First-principles data

DFT-PBEsol predicts that In3Al2P5 (I-4m2) (-2% biaxial strain in the (001) plane) has an average volume per atom of 22.9 A^3/atom.
GFN1-xTB (tight binding) predicts that tetragonal Al$_5$P$_4$As (I$\bar{4}$) has an average volume per atom of 21.4 A^3/atom.
DFT-PBEsol predicts that tetragonal Ag$_4$BN$_2$Cl (P4/mmm) has an average volume per atom of 15.5 A^3/atom.
DFT (r2SCAN) gives tetragonal NbTiO$_4$ (P$\bar{4}$m2) an average volume per atom of 10.3 A^3/atom.
PET-OMAD-S (machine-learned potential) gives In2NP (R3m) (-1% biaxial strain in the (0001) plane) an average volume per atom of 19.9 A^3/atom.
GFN1-xTB (tight binding) predicts that monoclinic Mo$_3$WS$_5$Se$_3$ (Pm) (+3% uniaxial deformation along [010]) (remark: doubtful: it relaxed to a cell whose proportions differ from the given one's by over 8%) has an average volume per atom of 18.7 A^3/atom.
DFT-PBEsol predicts that orthorhombic VTaO$_5$ (Cmcm) has an average volume per atom of 16.0 A^3/atom. Measurements on VTaO5 (Pnma) find a volume of 16.19 Å³/atom (diffraction).
DFT-PBE predicts that Si3GeO8 (C2) has an average volume per atom of 15.4 A^3/atom.
DFT-PBE gives rhombohedral BAlSb$_2$ (R3m) (under biaxial strain of +1% in the (0001) plane) an average volume per atom of 24.5 A^3/atom.
PBE+D3(BJ) predicts that trigonal Zn$_2$STe (P3m1) (under biaxial strain of -2.25% in the (11$\bar{2}$0) plane) has an average volume per atom of 23.0 A^3/atom.
PBE+D3(BJ) gives monoclinic TaGaSe$_4$ (P2/m) (+1.5% uniaxial deformation along [001]) an average volume per atom of 22.6 A^3/atom.
SevenNet-0 (machine-learned potential) predicts that cubic TiCu$_2$Ag (F$\bar{4}$3m) has an average volume per atom of 14.7 A^3/atom.
PET-OMat-S (machine-learned potential) gives beta-Ga$_2$O$_3$ (+3% uniaxial deformation along [100]) an average volume per atom of 11.1 A^3/atom. In experiments on unstrained Ga2O3 (C2/m), the volume is 10.44 Å³/atom (273 K, diffraction).
PBE+D3(BJ) gives trigonal Cd$_2$SeTe (P3m1) an average volume per atom of 31.9 A^3/atom.
PET-OMAD-S (machine-learned potential) gives orthorhombic SnHfO$_4$ (Cmmm) an average volume per atom of 12.3 A^3/atom.
DFT (LDA) gives cubic NiPtSi (F$\bar{4}$3m) an average volume per atom of 13.4 A^3/atom.
DFT-PBEsol gives HfTi2VO8 (P2) (-0.8% biaxial strain in the (010) plane) an average volume per atom of 10.4 A^3/atom.
DFT-PBE predicts that hexagonal InMg$_{14}$Sb (P$\bar{6}$m2) has an average volume per atom of 23.0 A^3/atom.
PET-MAD-S 1.6 (machine-learned potential) gives cubic Au$_4$NF (P$\bar{4}$3m) an average volume per atom of 18.7 A^3/atom.
PET-OMAD-S (machine-learned potential) predicts that orthorhombic MoHfN$_2$ (Pnnm) (-0.5% uniaxial deformation along [010]) has an average volume per atom of 10.7 A^3/atom.
GFN1-xTB (tight binding) predicts that In2GaAlN4 (P21, no. 4) has an average volume per atom of 14.8 A^3/atom.
DFT-PBE gives Li3OCl (Pm-3m) an average volume per atom of 12.0 A^3/atom.
MACE-MPA-0 (machine-learned potential) predicts that monoclinic YIn$_3$Sc$_4$N$_8$ (Pm) has an average volume per atom of 12.5 A^3/atom.
DFT-PBE gives Cs2PtAuF6 (Fm-3m) an average volume per atom of 19.5 A^3/atom.
DFT-PBEsol predicts that tetragonal Pd$_2$CoFe$_9$ (P4/mmm) has an average volume per atom of 12.1 A^3/atom.
DFT-PBEsol gives tetragonal ScTlF$_4$ (P4/mmm) (+2% uniaxial deformation along [001]) an average volume per atom of 17.9 A^3/atom.
SevenNet-0+D3(BJ) (machine-learned potential) gives cubic SnCd$_4$SiO$_8$ (F$\bar{4}$3m) an average volume per atom of 13.1 A^3/atom.
DFT (r2SCAN) predicts that rock-salt HfN (Fm-3m) (at 5 GPa) has an average volume per atom of 11.3 A^3/atom. In the lab, HfN (Fm-3m) at ambient pressure shows a volume of 11.53 Å³/atom (diffraction).
SevenNet-0 (machine-learned potential) gives trigonal In$_6$PAs$_3$Sb$_2$ (P3m1) (under biaxial strain of -1.2% in the (0001) plane) an average volume per atom of 24.8 A^3/atom.
rev-vdW-DF2 predicts that rhombohedral ScInAsCl (R3m) has an average volume per atom of 29.3 A^3/atom.
MACE-MPA-0 (machine-learned potential) predicts that monoclinic VTiNb$_2$O$_8$ (Cm) (under biaxial strain of -2.4% in the (001) plane) has an average volume per atom of 13.1 A^3/atom.
PET-OMat-S (machine-learned potential) predicts that tetragonal ZnNiLa$_2$Sb$_4$ (P$\bar{4}$m2) (at a pressure of 4 GPa) has an average volume per atom of 23.8 A^3/atom.